Calculated properties

Experiment gives HfO2 (Fm-3m) at ambient pressure a static permittivity of 22 (single crystal, 298 K, stabilized with 15% yttria). GGA-PBEsol predicts that c-hafnium oxide (at 4 GPa) has a static dielectric constant of 33.0.
In experiments on La4Se3O4 (Amm2), the volume is 21.02 Å³/atom (298 K, diffraction). GGA-PBEsol gives La4Se3O4 (Amm2) a volume of 20.4 Å³/atom.
Experimentally, SnS2 (P-3m1) has a band gap of 2.34 eV (indirect absorption edge at 5-300 K). r2SCAN+D3(BJ) predicts that 2H-tin disulfide has a theoretical band gap of 1.76 eV.
GGA-PBEsol predicts that PbSrHf2O6 (P4/mmm) has a density of 8.883 g/cm³, a mean distance to the nearest neighbour of 2.226 Å, a lattice constant a of 4.119 Å, a lattice constant c of 8.241 Å and a mean distance from the Pb site to its 12 nearest neighbours of 2.935 Å.